DFT results

h-BN, +3% uniaxial strain along [1-100]; GW (G₀W₀@PBE); theoretical smallest direct gap: 4.958 eV; vs expt.: BN (hexagonal (h-BN), P63/mmc): smallest direct gap 6.4 eV (film, 300 K, photocurrent spectroscopy)
hexagonal AuCd (P$\bar{6}$m2, no. 187); PBEsol; theoretical band gap: 0.00 eV
orthorhombic Al$_3$PAs$_2$ (Imm2, no. 44), +2% uniaxial strain along [100]; PBE; lowest optical phonon at the zone centre (negative if imaginary): 98.12 cm⁻¹; mean electronic relative permittivity: 9.123
tetragonal Sr$_2$ZrSnO$_6$ (P4/m, no. 83), -0.5% biaxial strain in the (110) plane; HSE06@PBE; theoretical smallest direct gap: 5.764 eV
tetragonal Ir4 Pt1 Ru1 Si6 (I-42m), lattice parameters set to RuPtNi4Si6 values; LDA; mean distance to the nearest neighbour: 2.314 Å; mean distance from the Ir site to its 8 nearest neighbours: 2.342 Å
alpha-LiSiNO, -3.6% uniaxial strain along [010]; PBE; lattice constant a: 5.270 Å; lattice constant b: 6.180 Å; lattice constant c: 4.813 Å; density: 2.756 g/cm³; mean distance to the nearest neighbour: 1.713 Å; shortest distance from N to its first shell of neighbours: 1.765 Å; vs expt.: LiSiNO (Pca21): a = 5.199, b = 6.389, c = 4.74 Å (on the paper's own axes)
orthorhombic Cu1 Ga1 O4 Si1 (I2_12_12_1), at p = 3 GPa; rSCAN; mean electron effective mass: 0.50 m_e
orthorhombic BaSrZr$_2$O$_6$ (Amm2, no. 38), +0.75% uniaxial strain along [010]; rigid-ion Morse (force field) (remark: doubtful); volume: 14.6 Å³/atom
Be2BiI (P3m1); LDA; volume: 25.0 Å³/atom
rhombohedral ordered Ge$_{2.5}$Si$_{0.5}$N$_4$ (R$\bar{3}$m, no. 166), +1% biaxial strain in the (0001) plane; PBE+D3(BJ) (remark: doubtful: it includes the strain energy of another functional's geometry); energy relative to the unstrained cell: 0.115 meV/atom
CoPd3 (P4/mmm), at 16 GPa; PBEsol; theoretical band gap: 0.00 eV
Cd2SO (P4/mmm), +0.5% biaxial strain in the (110) plane; PBE; volume: 17.4 Å³/atom
hexagonal TaWTiN$_3$ (P$\bar{6}$2c, no. 190); MACE-MPA-0 (machine-learned potential); shear modulus (Hill average): 78.81 GPa; Young's modulus (Hill average): 218.1 GPa; highest zone-centre vibration of the computed cell: 517.6 cm⁻¹; energy relative to the P-6 order: -23.77 meV/atom; Poisson's ratio (Hill average): 0.384; longitudinal speed of sound in a polycrystal: 5.898 km/s
orthorhombic K$_2$Zn$_3$P$_2$Br$_2$ (Ima2, no. 46), +1.5% shear strain between [001] and [100]; PET-MAD-S 1.6 (machine-learned potential) (remark: doubtful); energy relative to the unstrained cell: -1.625 meV/atom; shear stress: -0.210 GPa
GeCSi10 (Cm); PBE; lowest optical phonon at the zone centre (negative if imaginary): 105.1 cm⁻¹
trigonal Hg$_3$Mg$_3$SeTe$_5$ (P3m1, no. 156); PBEsol; formation energy: -0.51 eV/atom